r²SCAN, with independent particles run on Ni3P [Pnma] finished: thin-film extinction coefficient (k) at λ = 193 nm = 1.58, film refractive index at 193 nm = 1.91
r²SCAN+rVV10 run on TlBi3Te2I6 [#7] finished: B_0 = 16 GPa
r²SCAN run on BiB3O6 [#4], no spin finished: mass per unit volume = 6.31 g/cm3, cohesive energy of the solid = 6.08 eV atom⁻¹; vs experiment: BiB3O6 (C2): density = 4.8969 g/cm³ (single crystal)
r²SCAN run on CrHf2Ge2TaN8 [#17] finished: E_form = -0.97 eV atom⁻¹
AMSET without the carriers' screening of phonons (r²SCAN's bands fitted to HSE06's, with spin-orbit coupling) run on chalcopyrite BeSnAs2 [I-42d], temperature: 600, bands: hse06, carriers: electrons, doping: 19 finished: AMSET-calculated electron mobility μ_e at 600 K = 149 cm²/(V s), ratio of POP to total scattering rate for electrons in the pristine crystal at T = 600 K = 91 %, inverse electron lifetime due to polar phonons in the impurity-free crystal at 600 K = 30.6 per ps, μ_n from AMSET at 600 K and 10¹⁹ electrons/cm³ = 96 cm²/(V s), electrical conductivity σ calculated with AMSET for 10¹⁹ cm⁻³ electron doping at 600 K = 154 S/cm, n-type Seebeck coefficient S (10¹⁹ cm⁻³, 600 K, AMSET) = -343 μV/K
r²SCAN+rVV10 run on CaLaAs2 [P4/mmm] finished: mass per unit volume = 4.86 g/cm3, formation energy ΔE_cp relative to the most competing phases = 180 meV per atom, cohesive energy of the solid = 4.52 eV atom⁻¹, electronic density of states at the Fermi level N(E_F) = 0.99 per eV per atom
r²SCAN run on Sr2CaNb4O8Te [#11], temperature: 300 finished: κ_ph ∥ c (300 K, BTE, r2SCAN) = 1.82 W/mK
r²SCAN+rVV10 run on U8NbMo2Tc [#47], (1 2 1)-oriented surface finished: E_surf = 2.51 J m-2
r²SCAN run on NiPdO2 [#166] finished: shear modulus μ = 67 GPa, tensile modulus = 181 GPa
r²SCAN+U run on Ca2WO5 [P21] finished: B_0 = 106 GPa
r²SCAN, with independent particles run on Sc2HfIr3 [Cmmm] finished: thin-film extinction coefficient (k) at λ = 193 nm = 2.68, film refractive index at 193 nm = 1.72, film thickness required to reach an optical density of 3 at 193 nm = 40 nm
r²SCAN run on Ca3Pb2Si3O11 [#143] finished: net magnetization = 0.00 Bohr magnetons per atom
r²SCAN+rVV10 run on SrPtH4 [#71] finished: maximum acousto-optical figure of merit n⁶p²/(ρv³) for longitudinal sound waves = 61.80 10⁻¹⁵ s³/kg, maximum Brillouin figure of merit n⁷p²/(ρv) = 516.6 10⁻⁹ m² s/kg, pressure derivative of the average refractive index (dn/dP) = 20.27 10⁻³ per GPa, largest stress-optical coefficient = 29.01 per TPa
r²SCAN+U run on Fe2CrVO6 [#146] finished: E_form = -2.06 eV atom⁻¹
the Boltzmann equation for a metal (on r²SCAN's electron-phonon coupling, with PBEsol's spin-orbit correction) run on orthorhombic W2C finished: electron MFP at 300 K (r²SCAN, incl. SOC correction if any) = 3.1 nm, ρ_ph(300 K) = 45.88 uOhm cm, electrical resistivity of a square nanowire 8 nm wide at 300 K (r2SCAN, with any SOC correction) = 51.8 uOhm cm, τ_Drude (300 K, r2SCAN, SOC-corrected where applicable) = 5.7 fs, ratio of worst-direction to best-direction resistivity in r2SCAN, after any SOC correction = 1.55, minimum over directions of the phonon-limited resistivity ρ at 300 K (r2SCAN, with SOC correction if any) = 39.65 uOhm cm; vs experiment: resistivity = 76 μΩ cm (orthorhombic)
r²SCAN+U run on CrWO5 [#85] finished: atomic volume = 12.7 A^3/atom
r²SCAN run on Be2B2O5 [#33] finished: r2SCAN-calculated ε_inf = 2.90
r²SCAN+rVV10 run on CdTe [#181] finished: shear modulus μ = 18 GPa, tensile modulus = 49 GPa; vs experiment: CdTe (F-43m): shear modulus = 14.2 GPa; CdTe (zincblende, F-43m): Young's modulus = 37 GPa
r²SCAN run on AlAsO4 [#154], (10-12)-oriented surface finished: ionization potential (IP) = 8.16 eV
r²SCAN run on MgTiSb2O8 [#35] finished: mass per unit volume = 5.55 g/cm3, formation energy ΔE_cp relative to the most competing phases = 31 meV per atom, cohesive energy of the solid = 5.12 eV atom⁻¹
optB86b-vdW run on RuO4 [#15] finished: atomic volume = 15.4 A^3/atom
r²SCAN run on xenotime YPO4 [#141] finished: atomic volume = 12.0 A^3/atom; vs experiment: volume = 11.90 Å³/atom (diffraction)
derived from HSE06 and from r²SCAN's bands fitted to HSE06's (with spin-orbit coupling) run on stishovite (SiO2), temperature: 300, bands: hse06, carriers: electrons, doping: 19 finished: computed electronic band gap E_g with SOC included = 7.66 eV; vs experiment: optical gap = 8.75 eV (single crystal, 290 K, optical absorption threshold)
HSE06 run on K6MgCl8 [#225], temperature: 300 finished: lattice thermal cond. κ_latt ∥ c (T = 300 K, HSE06, Boltzmann eq.) = 0.96 W/mK
Boltzmann equation in PET-MAD, on a structure that the potential relaxed and DFT didn't run on LiIn2PTeS [Imm2], temperature: 300 finished: coherence (tunnelling) conductivity normalised to total κ_L at 300 K (BTE, MLIP force constants) = 0.45 %, MLIP-BTE ratio of four-phonon to total scattering for heat-conducting modes at T = 300 K = 15.5 %, cutoff MFP giving half of the total lattice thermal conductivity at 300 K by the BTE with a machine-learned force field = 124.8 nm, lattice contribution to the a-axis thermal conductivity at 300 K (MLFF + BTE) = 16.48 W/mK, κ_L along b at 300 K (BTE, MLIP) = 15.37 W/mK, c-axis phonon thermal conductivity κ_ph at T = 300 K (Boltzmann transport equation, MLFF) = 5.09 W/mK
r²SCAN run on Mg4NiGe [#125] finished: atomic volume = 18.9 A^3/atom
r²SCAN+rVV10 run on Sb4As2Te3 [#164] finished: computed band gap = 0.00 eV
Meep, on r²SCAN run on La4Al4Ge6Si12O13 [#71], gap: own, wavelength: 365, period: 100, width: 30, height: 150 finished: wire-grid polarizer extinction ratio at 365 nm = 32.1 dB, wire-grid polarizer transmittance at 365 nm = 61 %
r²SCAN+U+rVV10 run on Rb2MnZr3O2F12 [#44], (0 1 3)-oriented surface finished: E_surf = 0.52 J m-2
r²SCAN run on MgSnVO3F3 [#29] (remark: the magnetic order is undecided) finished: net magnetization = 0.22 Bohr magnetons per atom
r²SCAN run on half-Heusler MgCuSn finished: minimum plasma energy over polarizations = 7.12 eV, intermediate-to-maximum principal plasma frequency ratio = 1, fraction of incident solar radiation absorbed by a flat surface = 31 %, visible light transmittance of a film 10 nm thick = 70 %, localised surface plasmon Q factor (−ε_1/ε_2) for 633 nm light = 1.20, reflectivity R(λ = 633 nm) = 53 %
r²SCAN+rVV10 run on MgSc2S3 [#71] finished: polarised reflectance contrast ΔR at 633 nm = 4 points